DFT results

formula & symmetry & system & observed & functional & remark & result \\
\hline
Co$_3$RhRu & Cm, no. 8 & - & - & GGA-PBEsol & - & electronic density of states near the Fermi level (within about 0.4 eV) 1.458 states/eV per atom; spin polarisation near the Fermi level -11.12 %; largest atomic spin magnetic moment 1.041 Bohr magnetons \\
spinel ZnGa2O4 & Fd-3m & Be substituting for Zn, 1 in 4 & - & DD-PBE0 & - & calculated largest spacing between adjacent energy levels near the Fermi level 5.510 eV; calculated HOMO-LUMO gap 5.510 eV \\
Nb$_4$Ba$_5$O$_{15}$ & P$\bar{3}$m1, no. 164 & niobium-site cadmium (Cd$_\text{Nb}$) (3-fold site), 1 in every 4 substituted & - & SevenNet-l3i5 (machine-learned potential) & - & substitutional energy 10.25 eV \\
Nb3In & Pm-3n & Sc substituting for Nb, 1 in 24 & - & HSE12s & - & electronic density of states near the Fermi level (within about 0.4 eV) 0.914 states/eV per atom \\
CoRh2Te4 & - & (001) film, about 12 Å thick (on the ordered crystal's own axes), with Se for the outermost Te & - & GGA-PBEsol & - & work function Φ 4.93 eV \\
ditungsten boride & I4/mcm, no. 140 & - & formation enthalpy -87 kJ/mol (single crystal) & SevenNet-0 (machine-learned potential) & - & heat of formation -0.40 eV atom⁻¹ \\
Ca6NbO8 & I4/mmm & neutral O vacancy (6-fold site), 30-atom cell, from the pure elements & - & GGA-PBEsol & - & defect formation energy 7.07 eV \\
TiScP & P4/nmm, no. 129 & (101) surface plane, 13.1 Å thick film & - & r2SCAN meta-GGA & - & mean nearest-neighbor separation 2.626 Å; slab thickness between the outermost nuclei 12.02 Å; minimum distance between any two atoms 2.560 Å \\
bismuth sulfide & P$\bar{1}$, no. 2 & bismuth-site silicon (Si$_\text{Bi}$) (site 2 of 3), 1 in every 12 substituted & undoped Bi2S3 (Pnma): band gap 1.3 eV (direct) & r2SCAN meta-GGA & - & calculated largest spacing between adjacent energy levels near the Fermi level 1.107 eV; calculated HOMO-LUMO gap 0.000 eV \\
CoRhNi6Cu6 & Pm & - & - & PET-OMat-S (machine-learned potential) & - & isotropic shear modulus μ (Hill approximation) 73.47 GPa; E$_{VRH}$ 192.1 GPa; highest phonon frequency at q = 0 for the cell used in the calculation 287.3 cm⁻¹; formation energy referenced to the R3m phases of CoNi$_3$Cu$_3$ and RhNi$_3$Cu$_3$ -5.229 meV per atom; Voigt-Reuss-Hill Poisson ratio ν$_{VRH}$ 0.307; isotropic aggregate V$_P$ 5.336 km s⁻¹ \\
B$_5$P$_2$AsBi$_2$ & P1, no. 1 & - & - & HSE03 & - & polycrystalline transverse sound velocity 4.146 km s⁻¹; Debye temperature derived from elastic moduli 550.8 K \\
lanthanum vanadite & Pnma, no. 62 & - & volume 12.11 Å³/atom (diffraction) & PET-OMat-S (machine-learned potential) & not the ground state & average volume per atom 12.6 Å³ per atom \\